First-principles data

formula & symmetry & system & observed & method & remark & result \\
\hline
CNbSiTa & R3m, #160 & - & - & GGA-PBEsol & - & DOS near EF (about ±0.2 eV) 0.646 states/eV per atom; average Fermi velocity 5.210 10⁵ m/s \\
H8InN4Rb & P4/n, #85 & +1.5% equibiaxial strain in (001) & - & GGA-PBEsol & - & electron band mass 0.41 m_0 \\
Ta2O5 (tantalum pentoxide) & Cmmm, #65 & -0.5% equibiaxial strain in (010) & unstrained Ta2O5 (Pmmm): volume = 12.73 Å³/atom (diffraction) & GGA-PBEsol & - & volume 13.7 Å³ per atom \\
CaO6SrTi2 & I-42m, #121 & -3.6% equibiaxial strain in (001) & - & HSE & - & computed lowest direct bandgap 3.838 eV \\
wurtzite gallium nitride & - & - & volume = 11.52 Å³/atom (diffraction) & PET-OMAD-S (machine-learned potential) & - & volume 11.4 Å³ per atom \\
CuInC2O6 & R-3 & - & - & GGA-PBE & - & heat of formation -1.22 eV/atom \\
rutile titanium dioxide & P4_2/mnm, #136 & -1% equibiaxial strain in (001) & unstrained TiO2 (anatase, I41/amd): hole mass = 0.8 m_e (298 K) & GFN1-xTB (tight binding) & - & harmonic average of the effective mass of holes over crystal directions 0.819 m_0; E_strain 1.458 meV atom⁻¹; average in-plane stress (σxx + σyy)/2 (tensile > 0) -2.558 GPa \\
AgGdHgPt & F-43m, #216 & - & - & PBEsol+U & - & volume 20.0 Å³ per atom \\
InO3Sc & Cm, #8 & - & - & mBJ & - & harmonic average of the effective mass of holes over crystal directions 3.362 m_0 \\
ordered Ge0.25Si0.75 & P3m1, #156 & -3% equibiaxial strain in (0001) & - & GFN1-xTB (tight binding) & doubtful: the gap is so narrow that the bands may be inverted & harmonic average of the effective mass of holes over crystal directions 0.332 m_0 \\
TiZr2NbN4 & Cmmm & - & - & GGA-PBE & - & volume 11.3 Å³ per atom \\
Al5GaN6 & P31m, #157 & - & - & SevenNet-l3i5 (machine-learned potential) & - & heat of formation -1.30 eV/atom \\